Simulation summary

crystal  symmetry  case  functional  volume [Å³/atom]  lab value
Ge₃C  P3m1  -  PET-MAD-S 1.6 (machine-learned potential)  17  -
ordered W₀.₆₂₅Mo₀.₃₇₅  P2  pressurized to 8 GPa  r2SCAN meta-GGA  15  -
LiAsO₂  P3m1  -  DFT-LDA  13  -
CsSnF3  Pm-3m  -  DFT (PBEsol)  21  CsSnF3 (P21/c): volume = 22.72 Å³/atom (296 K, diffraction)